Simulation summary

- tetragonal BaAg2SnSe4 (space group I-4, no. 82): BLYP (remark: doubtful: the cell's symmetry or starting geometry may have kept it from a lower structure) theoretical band gap 0.0 eV [lab value: BaAg2SnSe4 (I222): band gap = 1.42 eV (298 K, diffuse reflectance)]